DFT results

formula  symmetry  system  method  remark  calculated smallest direct gap [eV]  measured
InGa2Al3As6 (indium gallium aluminum arsenide)  Cm  (010) slab, 18.3 Å film  PBEsol  -  1.062  -
MgCd3O4  Cm  (010) surface, 5.3 Å film  r²SCAN  -  1.561  -
Mo2WS3Se3  Cm  two-dimensional crystal, 1 layer  HSE06@PBE  -  2.223  -
Si3H  P-3m1  two-dimensional crystal, 1 layer  LAK  -  2.106  -
ThTe3 (thorium tritelluride)  P2_1/m  -  LDA  -  0.595  -
beta-gallium sesquioxide  C2/m  -  PBE0@PBE  -  4.420  smallest direct gap = 4.9 eV (β, ARPES)
Sn3S4Se2  Cm  two-dimensional crystal, 1 layer  HSE06@PBE  -  1.727  -
(110)-oriented In2PAs surface  I-42d  8.4 Å film  PBEsol  -  1.057  -
AlBN2  R3m  -  r²SCAN  -  4.389  -
In4GaP5 (indium gallium phosphide)  R3m  (11-20) slab, 4.1 Å film  HSE06+D3(BJ)-ATM  -  2.710  bulk Ga0.2In0.8P (alloy, F-43m): band gap = 1.54 eV (single crystal, 300 K, direct, absorption)
ScInN2 (scandium indium nitride)  P4/mmm  (110) slab, 9.1 Å film  LDA  doubtful: the gap is so narrow that the bands may be crossed or inverted  0.585  -
rock-salt CaO  Fm-3m  (001) surface, 11.9 Å film  HSE06@PBE  -  4.331  bulk CaO (NaCl type, Fm-3m): smallest direct gap = 6.88 eV (single crystal, 2 K, direct gap at X point)
MgHgS2 (magnesium mercury sulfide)  R3m  (11-20) slab, 8.1 Å film  HSE06@PBE  -  2.715  -
MgZnO2 (magnesium zinc oxide)  P3m1  -  r²SCAN  -  2.117  MgZnO2 (alloy, P63mc): band gap = 4.5 eV (film)
alpha-quartz SiO2  P3221  -  PBEsol+D3(BJ)  -  5.918  SiO2 (P42/mnm): optical gap = 8.75 eV (single crystal, 290 K, optical absorption threshold)
ZnCl2 (zinc(II) chloride)  Pna2_1  (010) slab, 7.8 Å film  PBEsol  -  3.722  -